DFT results

wurtzite CdS (space group P63mc), (11-20) surface, 6.2 Å film / GGA-PBEsol / ionisation energy 6.09 eV; vs observed: CdS (P63mc): ionisation energy 7.26 eV (photoemission)
rhombohedral ordered Ge0.875Si0.125 (space group R3) / PBEsol+D3(BJ) (remark: doubtful) / density of states within about 0.4 eV of the Fermi energy 0.181 states/eV per atom
GaAl3O6 (space group R-3) / WC / computed band-gap energy 4.82 eV; vs observed: GaAl3O6 (alloy, R-3c): band gap 7.88 eV (film, XPS energy-loss onset)
cubic VCoSi (space group F-43m) / LDA / computed band-gap energy 0.49 eV
rhombohedral ScGa2AlO6 (space group R3), tin replacing aluminum (Sn_Al), 1 of 4 replaced / LDA (remark: doubtful: it includes the strain energy of another functional's geometry) / substitution energy 6.06 eV
tetragonal ordered Ge0.5SiSn0.5C (space group I-4m2), (100) slab, film thickness 5.3 Å / GGA-PBE / average nearest-neighbor distance ⟨d_NN⟩ 2.033 Å / vertical distance between the film's topmost and bottommost nuclei 4.637 Å / shortest interatomic distance d_min 1.840 Å
monoclinic W2MoS4Se2 (space group Cm), atomically thin sheet, 1-layer-thick film / HSE06@PBE (remark: doubtful) / ionisation energy 6.00 eV
TiSi (space group Cmmm), (100) surface, 10.8 Å film / r²SCAN (remark: doubtful) / density of states within about 0.2 eV of the Fermi energy 0.542 states/eV per atom
hexagonal Pt6Ta2Si (space group P-6) / PET-OMAD-S (machine-learned potential) / enthalpy of formation -0.56 eV/atom
NbSe2Br2 (space group C2/m) / SCAN / computed band-gap energy 0.87 eV
4H-germanium (space group P63/mmc), (0001) slab, 20.0 Å thick hydrogen-passivated film / GGA-PBEsol / conduction band minimum below the vacuum level 4.08 eV
orthorhombic Sc2InN3 (space group Immm), (010) slab, film thickness 4.6 Å / r²SCAN / conduction band minimum below the vacuum level 2.33 eV
vacancy-ordered double perovskite cesium tellurium iodide, (111) slab, film thickness 13.4 Å / GGA-PBEsol / computed min. direct gap 1.328 eV
hexagonal ordered InGa0.5Al0.5O3 (space group P-6m2), neutral interstitial hydrogen (H_i), supercell size: 30 atoms, reference: pure elements / revPBE (remark: doubtful: it includes the strain energy of another functional's geometry) / defect formation enthalpy ΔH_f 2.03 eV
monoclinic TaWSe4 (space group C2/m), atomically thin sheet, N = 2 layers / PBE+D3(BJ) / average nearest-neighbor distance ⟨d_NN⟩ 2.554 Å / geometric thickness (center to center of the outermost atoms) 9.748 Å / avg. interlayer spacing 6.335 Å
tetragonal ZnSiBi2 (space group I-42d) / GGA-PBEsol / density of states within about 0.4 eV of the Fermi energy 0.096 states/eV per atom